Simulation summary

BaNi (P63/mmc), fixed BaPt cell / MACE-MPA-0 (machine-learned potential) (remark: without LO-TO splitting) / ω_max(Γ): 102 1/cm
Cd3STe3Zn (Pmm2) / DFT-PBEsol (remark: without LO-TO splitting) / ω_max(Γ): 256 1/cm
zirconium silicate (I41/amd), biaxial ε∥ = +1.5%, (110) plane / DFT-PBEsol (remark: without LO-TO splitting) / ω_max(Γ): 972 1/cm; vs lab value: unstrained ZrSiO4 (zircon, tetragonal, I41/amd): highest zone-centre phonon = 1008 cm⁻¹ (Raman spectroscopy)
PdCu2 (C2/m), +2.4% uniaxial strain along [100], other dimensions held / MEAM (force field) (remark: without LO-TO splitting) / ω_max(Γ): 196 1/cm
Ge2Rh2Ti (I4/mmm), biaxial ε∥ = +1%, (001) plane / PET-OMat-S (machine-learned potential) (remark: without LO-TO splitting) / ω_max(Γ): 323 1/cm
Li2MgSnTe4 (I-4) / SevenNet-l3i5 (machine-learned potential) (remark: without LO-TO splitting) / ω_max(Γ): 314 1/cm
HgLi2Se2SiTe2 (Fmm2) / DFT-PBEsol (remark: without LO-TO splitting) / ω_max(Γ): 401 1/cm
I6Mg2Mn (C2/m) / rVV10 (remark: without LO-TO splitting) / ω_max(Γ): 234 1/cm